Calculated properties

GW (G₀W₀@r2SCAN) predicts that Li3BrICl (Cc, monoclinic) (biaxial ε∥ = -0.75%, (100) plane) has a calculated band-gap energy of 7.01 eV.
evGW0@r2SCAN predicts that discandium trisulfide (C2/c, monoclinic) has a calculated band-gap energy of 2.69 eV. In experiments on Sc2S3 (Fddd), the band gap is 2.53 eV (powder, diffuse reflection spectroscopy).
HSE06 gives MgIn2Se4 (Fd-3m) a calculated band-gap energy of 1.82 eV.
DD-r2SCANH predicts that CsRbZn2I6 (Cm) has a calculated band-gap energy of 5.62 eV.